r2SCAN0 gives vacancy-ordered double perovskite Cs2TeBr6 in Fm-3m a volume per atom of 37.3 A^3/atom. In experiments on it, the volume is 35.85 Å³/atom (diffraction).
MS2 gives Ir₂S₃ in Pbcn, #60 a volume per atom of 15.6 A^3/atom.
HSE06+D3 gives C15 LuFe₂ in Fd3̄m, #227 a volume per atom of 16.3 A^3/atom.
r²SCAN gives BiTeCl in P6₃mc, #186 a volume per atom of 34.6 A^3/atom.
LDA predicts that GaBr₃ in P2₁/c, #14 has a volume per atom of 28.9 A^3/atom. In experiments on it, the volume is 32.76 Å³/atom (diffraction).
r2SCAN+rVV10 gives B2 RhAl a volume per atom of 13.1 A^3/atom.
RPBE predicts that Cr₂N in P3̄1m, #162 has a volume per atom of 10.1 A^3/atom. Measurements on it find a volume of 9.97 Å³/atom (diffraction).
revTPSS predicts that aragonite-type SrCO₃ has a volume per atom of 13.1 A^3/atom. Measurements on it find a volume of 12.84 Å³/atom (diffraction).